Computed values

[DFT-PBE] HfTiSi2 (Pmc21), (010) surface, 10.3 Å film: work function Φ = 3.93 eV
[DFT-r2SCAN] HfSnSe4 (P2/m), freestanding sheet, 2L: work function Φ = 6.05 eV
[AM05] delta′-dititanium nitride (I4_1/amd), (100) surface plane, d_slab = 4.1 Å: work function Φ = 2.84 eV
[DFT-PBEsol] 3R-calcium disilicide, (10-11) surface plane, d_slab = 9.7 Å: work function Φ = 3.95 eV
[DFT-PBEsol] Bi, (11-20) film, about 9 Å thick, with Sn for the outermost Bi: work function Φ = 4.23 eV
[DFT-PBEsol] HfTi2N3 (I4/mmm), (110) surface, 8.7 Å film: work function Φ = 2.54 eV
[DFT-PBE] NbWSi4 (P2_1/m), (010) surface plane, d_slab = 9.1 Å: work function Φ = 4.08 eV
[DFT-r2SCAN] face-centered cubic aluminium, (110) surface plane, d_slab = 5.6 Å: work function Φ = 4.15 eV; vs expt.: work function = 4.28 eV (fcc, (110) face)
[DFT-PBE] WNb (Cmmm), (010) surface plane, d_slab = 4.6 Å: work function Φ = 4.55 eV
[DFT-PBEsol] AuGaAl (R-3m), (11-20) surface plane, d_slab = 4.3 Å: work function Φ = 4.48 eV
[rev-vdW-DF2] PtSeTe (P3m1), freestanding sheet, 3L (remark: doubtful): work function Φ = 5.43 eV
[DFT-PBE] W4Te3S5, freestanding sheet (remark: doubtful): work function Φ = 5.00 eV
[DFT-r2SCAN] Sc2Ni2Sn (P4/mbm), (100) surface plane, d_slab = 7.0 Å: work function Φ = 3.44 eV
[DFT-PBEsol] platinum diarsenide (P-3m1), (10-11) surface plane, d_slab = 15.7 Å: work function Φ = 4.82 eV
[RPBE] tistarite (dititanium trioxide), (0001) surface plane, d_slab = 4.6 Å: work function Φ = 3.06 eV; vs expt.: Ti2O3 (R-3c): work function = 3.9 eV (single crystal, (10-12) face, UHV cleaved)
[DFT-PBE] rock-salt HfC (Fm-3m), (110) surface, 6.5 Å film: work function Φ = 3.27 eV; vs expt.: HfC (Fm-3m): work function = 3.3 eV (approximate value)
[DFT-PBEsol] Hf2CN (P4/mmm), (110) surface, 9.1 Å film: work function Φ = 3.05 eV
[DFT-r2SCAN] niobium diarsenide (I4/mmm), (110) surface plane, d_slab = 12.0 Å: work function Φ = 4.30 eV
[DFT-r2SCAN] RuNiGe2 (P2_1), (001) surface plane, d_slab = 9.5 Å: work function Φ = 4.55 eV
[DFT-PBE] orthorhombic LaTiO3 (Pnma), (001) surface, 11.0 Å film: work function Φ = 2.32 eV
[DFT (LDA)] FeCo2 (P-3m1), (0001) surface plane, d_slab = 6.2 Å: work function Φ = 5.26 eV
[DFT-PBEsol] lutetium diboride, (11-20) slab, thickness ≈ 10 Å, Sc substituted for the outermost Lu: work function Φ = 3.75 eV
[DFT-r2SCAN] TiNbAlC (P6_3mc), (11-20) surface plane, d_slab = 4.6 Å: work function Φ = 3.72 eV
[DFT (LDA)] Cu2Sb-type manganese aluminum germanide (P4/nmm), (100) surface plane, d_slab = 5.8 Å: work function Φ = 4.54 eV
[PW91] TaNb2C3 (I4/mmm), (001) surface plane, d_slab = 20.2 Å: work function Φ = 3.75 eV
[DFT (LDA)] ScInN2 (C2/m), (010) surface plane, d_slab = 4.8 Å: work function Φ = 4.38 eV
[r²SCAN+SOC] Ti2SiGe (C2/m), (010) surface, 5.4 Å film: work function Φ = 4.12 eV
[DFT-PBEsol] CrB-type calcium monosilicide, (100) surface plane, d_slab = 4.5 Å: work function Φ = 3.12 eV
[SCAN] FePtSi2 (P2_1), (001) surface plane, d_slab = 9.4 Å (remark: doubtful): work function Φ = 5.04 eV
[r²SCAN+D3(BJ)] WMoTe4 (Pmn2_1), freestanding sheet, thickness 1 layer: work function Φ = 4.64 eV
[DFT-PBEsol] CuSnO2, freestanding sheet: work function Φ = 4.60 eV
[PBE+rVV10L] TiW (Cmmm), (010) surface plane, d_slab = 11.4 Å: work function Φ = 4.69 eV